Simulation summary

| Formula | Symmetry | Case | Functional | Remark | Result | experiment |
|---|---|---|---|---|---|---|
| tetragonal BaRu2Sb2S | P4/mmm | - | WC | - | density of states within about 0.2 eV of the Fermi energy 0.894 states/eV per atom; spin polarization ratio near the Fermi energy -4.59 %; maximum site-projected spin moment 0.513 Bohr magnetons | - |
| diamond (carbon) | - | under biaxial strain of -0.5% in the (111) plane | r²SCAN+D3(BJ) | without LO-TO splitting | maximum zone-center phonon frequency (no LO-TO splitting) 1349 1/cm | unstrained C (diamond, Fd-3m): highest zone-centre phonon 1332 cm⁻¹ (single crystal, T2g, Raman) |
| trigonal W2Mo2S7Te | P3m1 | +2.25% equibiaxial strain in (0001), other strain components zero | GFN1-xTB (tight binding) | - | energy relative to the unstrained structure 11.41 meV/atom; average in-plane stress (tensile positive) 4.445 GPa | - |
| monoclinic PdPtGeSi | Pm | at 2.5 GPa | DFT-LDA | - | calculated bandgap energy 0.00 eV | - |
| monoclinic HfTi2SiO8 | C2/m | - | SevenNet-0+D3(BJ) (machine-learned potential) | - | cell volume per atom 10.3 A^3/atom | - |
| monoclinic BiSbSeTe2 | Cm | - | PET-MAD-S 1.6+D3(BJ) (machine-learned potential) | - | enthalpy of formation -0.26 eV/atom | - |
| orthorhombic Sr4AuInN2 | Amm2 | [100] axis strained uniaxially by +1.2% | SevenNet-l3i5 (machine-learned potential) | - | energy relative to the unstrained structure 0.623 meV/atom; stress along the uniaxial loading direction (positive for tension) 0.651 GPa | - |
| cubic Laves phase LaAl2 | Fd-3m | - | revPBE | - | density of states within about 0.2 eV of the Fermi energy 0.621 states/eV per atom | - |
| tetragonal Pb2TiTaO6 | P4/mmm | - | rev-vdW-DF2 | - | mass per unit volume 9.493 g cm⁻³; mean nearest-neighbour distance 2.147 angstrom; lattice parameter a 4.009 angstrom; c 8.044 angstrom; avg. NN distance at the Ti site (5 neighbors) 2.006 angstrom | - |
| InGa3Sb3As | P3m1 | - | DFT (r2SCAN) | - | density of states within about 0.2 eV of the Fermi energy 0.045 states/eV per atom | - |
| tetragonal CdBe4Se5 | I-4m2 | - | DFT (PBE) | - | bulk modulus 68 GPa | - |
| monoclinic HfZrGe2O8 | P2 | - | DFT (r2SCAN) | - | me* 0.68 m_e | - |
| trigonal ZrNb2N3 | P-3m1 | - | DFT (PBE) | - | enthalpy of formation -1.24 eV/atom | - |
| orthorhombic Ca3HfZr2O9 | Cmmm | - | DFT (PBEsol) | - | me* 0.53 m_e | - |
| orthorhombic Ti3MoSi3Ge | Pmm2 | +2.4% equibiaxial strain in (100), other strain components zero | WC | - | density of states within about 0.2 eV of the Fermi energy 0.633 states/eV per atom | - |
| orthorhombic SnGeSe2 | Pmn21 | under biaxial strain of +1.2% in the (010) plane | HSE06@PBE | - | calculated bandgap energy 1.05 eV | - |
| tetragonal HoCo8NiSi2 | I41/amd | - | DFT (PBE) | 4f levels left out | calculated gap between occupied and unoccupied bands at the sampled k-points (may overestimate the band gap, reported as 0 below 0.1 eV) 0.00 eV | - |
| cubic indium monobismuthide | Fm-3m | - | DFT-LDA | - | density of states within about 0.2 eV of the Fermi energy 0.640 states/eV per atom; ⟨vF⟩ 10.89 10⁵ m/s | - |
| hexagonal cadmium(II) selenide | - | initial space group Cmc21 | DFT (r2SCAN) | - | energy difference ΔE with respect to the wurtzite phase 0.00 meV/atom | - |
| rhombohedral AuZn3 | R-3m | - | DFT (PBE) | - | bulk modulus 103 GPa | - |
| Y2ScAlO6 | P4/mmm | on the lattice of La2ScAlO6 | DFT (PBE) | doubtful | directionally averaged hole effective mass (harmonic mean) 1.114 m_e | - |
| trigonal NbSiC2 | P3m1 | [11-20] axis strained uniaxially by +1% | DFT (PBEsol) | - | average strain perpendicular to the loading direction -0.251 % | - |
| tetragonal Li4Na2HgPb | P4/mmm | - | DFT (PBEsol) | - | lattice parameter a 4.971 angstrom; c 6.686 angstrom; mass per unit volume 4.839 g cm⁻³; mean nearest-neighbour distance 2.986 angstrom; shortest Pb–X distance (X in the first shell) 2.976 angstrom; longest Pb–X distance (X = first-shell neighbor) 3.515 angstrom | - |
| rhombohedral CdHgS2 | R3m | - | DFT (PBE) | - | cell volume per atom 26.4 A^3/atom | - |
| orthorhombic CdZn2Te3 | Imm2 | - | DFT (PBE) | - | cell volume per atom 31.7 A^3/atom | - |
| orthorhombic hafnium orthosilicate | Fmmm | - | DFT (PBEsol) | doubtful | directionally averaged hole effective mass (harmonic mean) 1.797 m_e | - |
| Na2NiAlF7 | Imma | - | PBE+U | - | cell volume per atom 12.3 A^3/atom | - |
| orthorhombic Ca2Cu | Pnma | - | DFT (PBEsol) | - | cell volume per atom 29.0 A^3/atom | - |
| Sn4C3Ge | P-4m2 | - | PET-OMAD-S (machine-learned potential) | - | cell volume per atom 18.6 A^3/atom | - |
| CsCl-type CuZr | - | +1% [110] uniaxial strain, lateral dimensions fixed | DFT (PBEsol) | - | density of states within about 0.2 eV of the Fermi energy 1.379 states/eV per atom; ⟨vF⟩ 2.932 10⁵ m/s; energy relative to the unstrained structure 0.751 meV/atom; stress along the uniaxial loading direction (positive for tension) 1.775 GPa | - |
| rhombohedral Hf3Si3N8 | R3 | - | DFT (PBEsol) | - | me* 0.96 m_e | - |
| Ag2Y | Fd-3m | - | DFT (PBE) | - | enthalpy of formation -0.20 eV/atom | Ag2Y (I4/mmm): formation enthalpy -79.8 kJ/mol (high-temperature direct synthesis calorimetry) |